Crystal & Space group & Case & Method & Volume [A^3/atom] & measured \\
\hline
LaPtGaN & P4/nmm & - & r2SCAN meta-GGA & 17.7 & - \\
orthorhombic Cu$_{2}$GeSe$_{3}$ & - & - & DFT (PBEsol) & 21.2 & Cu2GeSe3 (Cc): volume 21.48 Å³/atom (293 K, diffraction) \\
TaNbAu6Zn4 & P4/mmm & 1 + 1 superlattice & MACE-MPA-0 (machine-learned potential) & 16.6 & - \\
HfScGa4 & Pmmm & 1 + 1 superlattice & SevenNet-0 (machine-learned potential) & 17.7 & - \\
rock-salt InSe & Fm-3m & - & rSCAN & 25.2 & - \\
Ta3Nb3GaPt & R-3 & 2 + 2 superlattice & DFT (PBEsol) & 16.9 & - \\
Al$_{2}$AsP & P-6m2, hexagonal & m/n superlattice, m = 3, n = 3 & HSE06 hybrid DFT & 16.9 & - \\
CuInTe$_{2}$ & Pmn2$_{1}$, orthorhombic & - & r2SCAN meta-GGA & 30.4 & CuInTe2 (I-42d): volume 29.33 Å³/atom (diffraction) \\
cubic InN & - & - & DFT-LDA & 15.0 & InN (P63mc): volume 15.39 Å³/atom (diffraction) \\
ZrSeS & R-3m & 2 + 2 superlattice & DFT-LDA & 22.7 & - \\
Hf$_{3}$N & R-3c, rhombohedral & - & SevenNet-l3i5 (machine-learned potential) & 17.4 & - \\
tetragonal GdZn$_{2}$Ge$_{2}$ & I4/mmm & - & DFT (PBEsol) & 18.3 & - \\
AlHfInTi & P4mm, tetragonal & - & r²SCAN+SOC & 18.7 & - \\
Ga$_{4}$LaMg & F-43m, cubic & - & HSE12 & 20.8 & - \\
Ca2MgBeSb2H2 & P3m1 & 1 + 1 superlattice & HSE06 hybrid DFT & 19.8 & - \\
Ag$_{2}$SSeTl$_{2}$ & P4mm, tetragonal & m/n superlattice, m = 1, n = 1 & rev-vdW-DF2 & 24.3 & - \\
AuCuRh$_{2}$Ta$_{2}$ & P4mm, tetragonal & m/n superlattice, m = 1, n = 1 & DFT (PBEsol) & 15.2 & - \\
In2O3 & P-3m1 & - & r2SCAN meta-GGA & 12.4 & In2O3 (R-3c): volume 12.61 Å³/atom (diffraction) \\
Cd$_{2}$Cs$_{2}$PSb & P4mm, tetragonal & - & PET-OMat-S (machine-learned potential) & 34.7 & - \\
MgO & - & - & DFT (PBEsol) & 9.4 & volume 9.34 Å³/atom (296 K, diffraction) \\
Ca$_{2}$InIrPd & Pmmm, orthorhombic & m/n superlattice, m = 1, n = 1 & PET-OMAD-S (machine-learned potential) & 22.0 & - \\
NiRu & P4/nmm, tetragonal & - & r2SCAN meta-GGA & 12.1 & - \\
Ga$_{2}$HgNi$_{2}$Zn & Pmmm, orthorhombic & m/n superlattice, m = 1, n = 1 & PET-OMat-S (machine-learned potential) & 16.6 & - \\
AsCsCu$_{3}$KPRb & R3m, rhombohedral & m/n superlattice, m = 2, n = 2 & DFT (PBEsol) & 26.3 & - \\